r2SCAN gives rock-salt TaC (Fm-3m, no. 225) (remark: doubtful: it includes the strain energy of another functional's geometry) a formation energy of -0.73 eV/atom. Experiment gives it a formation enthalpy of -35 kcal/mol (298 K).
SevenNet-0 (machine-learned potential) predicts that LiBi2NbO6 (Pm) has a formation energy of -1.81 eV/atom.
LDA predicts that Sc3In5BAl3N12 (P31m, no. 157) has a formation energy of -0.98 eV/atom.
PBEsol predicts that W3Mo (Cmmm, no. 65) has a formation energy of 0.00 eV/atom.
r2SCAN gives Mg3Sb2 (Pn-3m, no. 224) a formation energy of -0.39 eV/atom. As measured, Mg3Sb2 (trigonal, P-3m1) has a formation enthalpy of -313 kJ/mol (298 K).
PBE predicts that HfZr2TiN4 (P4/mmm, no. 123) has a formation energy of -1.72 eV/atom.
r2SCAN predicts that In3Ga2As3Sb2 (R3m) has a formation energy of -0.29 eV/atom.
LDA gives a sheet of 2H-TaS2 (P63/mmc) (1 layer) a formation energy of -1.26 eV/atom.
PBEsol predicts that Lu2AlGaO6 (R3, no. 146) has a formation energy of -3.15 eV/atom.
PET-OMat-S+D3(BJ) (machine-learned potential) predicts that BiSb5Te9 (Cm, no. 8) has a formation energy of -0.14 eV/atom.
PBEsol gives V2NbN3 (P-62m, no. 189) a formation energy of -1.25 eV/atom.
r2SCAN gives a freestanding sheet of ScAgP2S6 (P-31c, no. 163) (1L) (remark: doubtful: it includes the strain energy of another functional's geometry) a formation energy of -0.79 eV/atom.
r²SCAN+D3(BJ) gives In2AlP3 (Imm2, no. 44) (remark: doubtful: it includes the strain energy of another functional's geometry) a formation energy of -0.49 eV/atom.
r2SCAN predicts that Ta2As3P (C2/m, no. 12) (remark: doubtful: it includes the strain energy of another functional's geometry) has a formation energy of -0.58 eV/atom.
PBE gives Ga5AlP6 (Cm, no. 8) (remark: doubtful: it includes the strain energy of another functional's geometry) a formation energy of -0.43 eV/atom.
PBE gives monoclinic Ga2S3 (Cc, no. 9) a formation energy of -0.67 eV/atom. In the lab, it shows a formation enthalpy of -516 kJ/mol (298 K, thermochemical tables).
LDA gives Cu2Sb-type MnAlGe (P4/nmm) (remark: doubtful: it includes the strain energy of another functional's geometry) a formation energy of -0.20 eV/atom.
MACE-MPA-0+D3(BJ) (machine-learned potential) gives In5P4As (I-4m2, no. 119) a formation energy of -0.18 eV/atom.
rSCAN gives beta-quartz GeO2 (remark: doubtful: it includes the strain energy of another functional's geometry) a formation energy of -1.66 eV/atom. When GeO2 (amorphous) is measured, the formation enthalpy is -128.3 kcal/mol (298 K, glass).
WC gives Ba2ZrTiO6 (Fm-3m, no. 225) a formation energy of -3.29 eV/atom.
PBEsol gives Al5Ga3As4Sb4 (Pm) a formation energy of -0.20 eV/atom.
PBE predicts that HgCdSeTe (R3m) has a formation energy of -0.38 eV/atom.
PBE predicts that LuNi2B2C (I4/mmm, no. 139) (remark: doubtful: it includes the strain energy of another functional's geometry) has a formation energy of -0.51 eV/atom.
PBEsol gives CoCuSi4 (R-3m, no. 166) (remark: doubtful: it includes the strain energy of another functional's geometry) a formation energy of -0.20 eV/atom.
rSCAN gives NbMo2WSe8 (Pmm2, no. 25) (remark: doubtful: it includes the strain energy of another functional's geometry) a formation energy of -0.78 eV/atom.
PBE gives Hf2GaSi (Pmn21, no. 31) (remark: doubtful: it includes the strain energy of another functional's geometry) a formation energy of -0.65 eV/atom.
r2SCAN gives HfTi2VO8 (P2, no. 3) (remark: doubtful: it includes the strain energy of another functional's geometry) a formation energy of -3.25 eV/atom.
PBEsol predicts that KInS2 (I-42d) has a formation energy of -0.94 eV/atom.
PBEsol predicts that CaAs2O6 (P-31m) has a formation energy of -1.84 eV/atom.
PBE gives YCo3Ni2 (Cmmm, no. 65) (remark: doubtful: it includes the strain energy of another functional's geometry) a formation energy of -0.15 eV/atom.
LAK gives Mg2Ge2AsP3 (C2, no. 5) (remark: doubtful: it includes the strain energy of another functional's geometry) a formation energy of -0.39 eV/atom.
r²SCAN+rVV10 gives TiSi (Cmmm) a formation energy of -0.56 eV/atom. Experimentally, TiSi (orthorhombic, Pnma) has a formation enthalpy of -39.2 kcal/mol.